Simulation summary

compound  space group  case  experiment  method  remark  net spin moment [Bohr magnetons per atom]
Ni₃Fe  I4/mmm  on the lattice of Ni3Al  unstrained Fe0.25Ni0.75 (Pm-3m): saturation moment per atom = 1.22 μB (single crystal, 300 K, atomically ordered, volume magnetization)  optB86b-vdW  -  1.13
FrKMnF5  Pmmm  +1.8% shear strain between [001] and [100]  -  M05-2X  -  0.00
Ir₇Ni  Fm-3m  -  -  LDA  doubtful: the smearing may have much effect on the result  0.13
PdNi  Cmcm  spins alternating (001) planes  -  mBEEF  -  0.00
UWB4  Cmmm  +2% biaxial strain in the (001) plane  -  AM05+SOC  doubtful  0.06
V2Sn2S5Se3  Pm  -  -  rev-vdW-DF2  -  0.12
Mo₄GaTe₄Se₄  F-43m  +1.5% biaxial strain in the (001) plane  -  PBEsol  doubtful: the smearing may have much effect on the result  0.06
Ca₂NiO₄  Fd-3m  on the lattice of Sr2NiO4  -  PBEsol  -  0.57
MnRh  Pm-3m  -  -  r2SCAN  -  2.11
IrCo₅  P-62m  +3.6% shear strain between [1-100] and [0001]  -  LDA  -  1.09
CrSn₂  P6₂22  +1.5% biaxial strain in the (0001) plane, other dimensions held  -  HSE06  -  1.21
Fe7Al  I4/mmm  -  -  r2SCAN  -  2.21
ReCl6  P-31m  +1% biaxial strain in the (0001) plane  -  rev-vdW-DF2  -  0.14
FeB-type manganese monoboride  -  +0.75% uniaxial strain along [010]  unstrained MnB (FeB type, Pnma): saturation moment per atom = 0.915 μB  r2SCAN  -  1.01
FeCo₃Al₂  P4/mmm  +1% uniaxial strain along [001]  -  MGGAC  -  0.89
θ-manganese mononitride  -  -  -  LAK  -  0.00
Rh3Co4Ni  Pm  -  -  PBEsol  -  1.15
NiTaF₆  Fm-3m  -  -  PBEsol  -  0.13
Pt4PdNi5  P4/mmm  -  -  OFR2  -  0.54
Y₃FeIn₅  P-62m  -  -  LDA  not the ground state  0.14
uranium digermanide  Cmmm  -  saturation moment per atom = 0.4667 μB (orthorhombic, ferromagnetic)  SOGGA11  -  0.47
AuCu3-type PuAl₃  -  +4.5% biaxial strain in the (001) plane  -  WC  -  0.00
MnCu₂Ga  P4/mmm  -  -  HSE06  not the ground state  1.00
FeCo2Ga  Fm-3m  at 6 GPa  FeCo2Ga (Fm-3m) at ambient pressure: saturation moment per atom = 1.3 μB (low temperature compared to Tc, SQUID magnetometry)  BLYP  -  1.25
CrMoPt₆  P-6m2  -  -  HSE06  -  0.54
LaRuMnSi₂  I-4m2  -  -  PBEsol  -  0.50
Na₃RhO₄  I4/mmm  -  -  vdW-DF2  -  0.25
tetragonal rutile vanadium dioxide  -  +1.5% shear strain between [001] and [100]  -  r2SCAN  -  0.33
C₁₆H₂₄I₄CuN₂  C2  -  -  PBEsol+SOC  -  0.02
GdHgAsO  P4/nmm  -  -  v2-sregTM  -  1.75
CrFe2Si3  Cmmm  -  -  HSE12s  -  1.11
Np2Ni2In  P4/mbm  -  -  PBEsol  not the ground state  1.41